| compound | space group | system | theory | remark | result | experimental value |
|---|---|---|---|---|---|---|
| InAlN2 | P-6m2 | at 8 GPa | r2SCAN | - | a 3.520 Å; lattice parameter c 4.509 Å; ρ_calc 5.828 g/cm3; nearest-neighbor distance averaged over all atoms 2.032 Å; shortest center-to-vertex distance in the In coordination polyhedron 2.032 Å; maximum first-shell bond length around indium 2.032 Å | - |
| tetragonal ordered Ge0.5Sn0.5F2 | #129 | - | LDA | - | hole effective mass (harmonic mean over directions) 1.637 mₑ | - |
| BaMoSe4 | I41/a | - | WC | - | hole effective mass (harmonic mean over directions) 0.784 mₑ | - |
| RhPtAl2 | P4/mmm | - | PBEsol | - | ab-plane ρ × λ 7.442 10⁻¹⁶ Ω m²; out-of-plane (c-axis) ρλ product 23.76 10⁻¹⁶ Ω m² | - |
| monoclinic ordered Sn0.5Si1.5GeC | #8 | -2% uniaxial strain along [001] | GFN1-xTB (tight binding) | - | atomic volume 16.8 Å^3/atom | - |
| zinc-blende AlP | #216 | +1.6% biaxial strain in the (001) plane | PET-OMat-S (machine-learned potential) | - | atomic volume 21.2 Å^3/atom | - |
| orthorhombic ordered Sn0.2Si0.3Ge0.5 | #44 | +2% biaxial strain in the (001) plane, other dimensions held | PBE | - | calculated energy gap 0.00 eV | - |
| monoclinic SnHfSiO6 | #3 | +1% uniaxial strain along [010] | r2SCAN | doubtful: it includes the strain energy of another functional's geometry | energy difference ΔE with respect to the unstrained lattice 0.248 meV atom⁻¹ | - |
| orthorhombic CsCu2Br3 | #63 | - | PBEsol | - | ρ_calc 4.955 g/cm3; nearest-neighbor distance averaged over all atoms 2.637 Å; a 9.597 Å; cell length b 12.45 Å; lattice parameter c 5.608 Å; first-shell ⟨d⟩ at the Br site 2.466 Å | a = 9.871, b = 12.348, c = 5.813 Å (diffraction, on the paper's own axes) |
| TmNiAs | F-43m | - | PET-OMat-S (machine-learned potential) | - | bulk modulus B 109 GPa | - |
| anatase HfO2 | I41/amd | - | WC | - | atomic volume 14.0 Å^3/atom | HfO2 (P21/c): volume 11.53 Å³/atom (diffraction) |
| orthorhombic ordered SrHf0.5Ti0.5O3 | #38 | +0.75% biaxial strain in the (001) plane | MACE-MPA-0 (machine-learned potential) | - | energy difference ΔE with respect to the unstrained lattice 1.426 meV atom⁻¹; mean biaxial stress (tension positive) 2.243 GPa | - |
| rhombohedral Pb2CGe | #160 | on the lattice of Sn2CGe | revPBE | - | calculated energy gap 0.00 eV | - |
| orthorhombic ordered Hf0.75Zr0.25O2 | #38 | +3.38% shear strain between [010] and [100] | PBEsol | - | calculated energy gap 4.22 eV | - |
| rhombohedral ordered CsBa1.5Sr1.5 | #160 | - | PBE+D4 | - | average DOS within approximately ±0.2 eV of the Fermi level 1.648 states/eV per atom | - |
| rhombohedral Co4NiSi10 | #166 | - | PET-OMat-S (machine-learned potential) | - | elastic stiffness constant C44 61.35 GPa | - |
| GeBi2Te4 | R-3m | -3% biaxial strain in the (0001) plane | optB88-vdW | - | energy difference ΔE with respect to the unstrained lattice 14.64 meV atom⁻¹; mean biaxial stress (tension positive) -2.227 GPa | - |
| Ta2NbWO8 | Imm2 | - | PET-MAD-S 1.6 (machine-learned potential) | - | G_Hill 104.2 GPa; E_VRH 274.4 GPa | - |
| trigonal AuCu7In4 | #164 | - | r2SCAN | - | average DOS within approximately ±0.4 eV of the Fermi level 0.217 states/eV per atom | - |
| trigonal AlLuO3 | #156 | on the lattice of ScLuO3 | PBE | - | lowest zone-center optical phonon frequency (negative if imaginary) 124.2 cm⁻¹; average high-frequency dielectric constant 4.238 | - |
| Heusler NbRu2Al | - | - | PBEsol | - | atomic volume 14.4 Å^3/atom | volume 14.43 Å³/atom (diffraction) |
| rhombohedral ordered Cd0.4Zn0.6S | #160 | +1.2% biaxial strain in the (0001) plane | Stillinger-Weber (force field) | - | atomic volume 22.0 Å^3/atom | - |
| trigonal ordered In0.25Ga0.75Se | #156 | - | PBE+rVV10L | - | hole effective mass (harmonic mean over directions) 0.158 mₑ | - |
| rhombohedral Sb2Te3 | #166 | -2% biaxial strain in the (0001) plane | PBE+D3(BJ) | - | energy difference ΔE with respect to the unstrained lattice 5.834 meV atom⁻¹; mean biaxial stress (tension positive) -1.453 GPa | - |